Computed values

When Hf0.5Zr0.5O2 (alloy) is measured, the static permittivity is 61 (10 nm film, 1 kHz, zero bias, oxygen-deficient (0.1 s ozone dose), mixed orthorhombic/tetragonal, small-signal capacitance). At the PBEsol level, HZO (Cmmm) shows a static dielectric constant ε0 of 30.3. At the r2SCAN level, Hf2V2Si3Ge (Pm) ((001)-plane biaxial strain: +2.4%) shows a mean density of states in a window of roughly ±0.2 eV centred on EF of 0.543 states/eV per atom and a mean in-plane normal stress in the tension-positive convention of 5.795 GPa. According to r2SCAN, Pb2HgSn2Te5 (P4mm) has a V/N of 31.8 Å^3/atom. According to PET-MAD-S 1.6 (machine-learned potential), AgAu3Cu2Sn2 (Pm) has a V/N of 18.1 Å^3/atom. At the LDA (VWN) level, Hf5ZrN6 (P-6m2) ((0001)-plane biaxial strain: -3%) shows a mean density of states in a window of roughly ±0.4 eV centred on EF of 0.284 states/eV per atom. At the PBE level, Ge2C (P-3m1) shows a ρ_calc of 5.502 g/cc, an average nearest-neighbor distance ⟨dNN⟩ of 2.041 Å, a unit cell dimension a of 3.506 Å, a c-axis lattice parameter of 8.921 Å and a mean distance d_avg of the 4 nearest atoms from the C site of 2.090 Å. According to PBE, HfTiMo2S8 (C2/m) has a V/N of 19.5 Å^3/atom. At the PBE+U level, GdPdAl3 (Cmmm) shows a highest spin moment of any atom of 6.950 Bohr magnetons. At the PBEsol level, TiCoPtCu (Pmmm) (using the TiCoPtAl cell parameters) (remark: doubtful) shows a mean density of states in a window of roughly ±0.2 eV centred on EF of 0.212 states/eV per atom. At the PBEsol level, Ba2ZrTiO6 (P4/mmm) shows an E_form of -3.33 eV per atom. According to SevenNet-l3i5 (machine-learned potential), Ta2WC3 (C2/m) has a V/N of 11.0 Å^3/atom. According to r2SCAN, ScInN2 (P4/mmm) has a frequency of the lowest Γ-point optical mode (negative values denote imaginary frequencies) of 169.3 1/cm. At the PBEsol level, TaWCo6 (P-6m2) shows a ρ_calc of 13.21 g/cc, an average nearest-neighbor distance ⟨dNN⟩ of 2.451 Å, a unit cell dimension a of 5.064 Å, a c-axis lattice parameter of 4.065 Å and a mean distance d_avg of the 12 nearest atoms from the Ta site of 2.541 Å. At the LDA level, GeZnO2 (P3m1) shows a harmonic mean of the directional hole effective masses of 0.941 m0. At the MACE-MPA-0 (machine-learned potential) level, CaSrHf2O6 (Pmm2) shows a shear modulus (VRH average) of 57.55 GPa, a modulus of elasticity (Hill average) of 151.6 GPa, an isotropic Poisson ratio (VRH) of 0.317, a longitudinal wave velocity of the polycrystalline aggregate of 5.620 km/s, a shear sound speed (polycrystalline) of 2.910 km/s and a ΘD (elastic) of 400.6 K. At the PBE level, Hf2TiRuN4 (Pmmm) (at a pressure of 6 GPa) shows a unit cell dimension a of 3.143 Å, a b lattice parameter of 4.412 Å, a c-axis lattice parameter of 6.125 Å, a ρ_calc of 10.99 g/cc, an average nearest-neighbor distance ⟨dNN⟩ of 2.172 Å and a distance from hafnium to the closest atom in its first coordination shell of 2.172 Å. According to PBE, BaTiO2S (Pmm2) ((010)-plane biaxial strain: -2.4%) has a V/N of 17.5 Å^3/atom. Experimentally, unstrained PbBr2 (Pnma) has an optical gap of 3.93 eV (8 K, two-photon excitation spectroscopy). At the LDA level, lead(II) bromide (Cmce) (+1% equibiaxial strain in (001), other strain components zero) shows a calculated Eg of 2.27 eV. According to PBEsol, ScGaGeSiO7 (P1) ((001)-plane biaxial strain: -1%) (remark: without LO-TO splitting) has a highest-frequency Γ mode without LO–TO splitting of 1045 1/cm. According to RPBE, Li2PbNP (P4/mmm) has an incompressibility of 57 GPa. According to PET-OMat-S (machine-learned potential), HfSi5C4Ge2 (Pmm2) has a frequency of the lowest Γ-point optical mode (negative values denote imaginary frequencies) of 39.26 1/cm. At the GFN1-xTB (tight binding) level, Ga5P3As2 (Cm) shows a frequency of the lowest Γ-point optical mode (negative values denote imaginary frequencies) of 61.42 1/cm. According to PET-OMAD-S+D3(BJ) (machine-learned potential), Mg4SeTe3 (Pmm2) has a V/N of 30.2 Å^3/atom. According to PBEsol, CoAgAl2 (P4/mmm) (using the CoCuAl2 cell parameters) has a frequency of the lowest Γ-point optical mode (negative values denote imaginary frequencies) of 143.9 1/cm.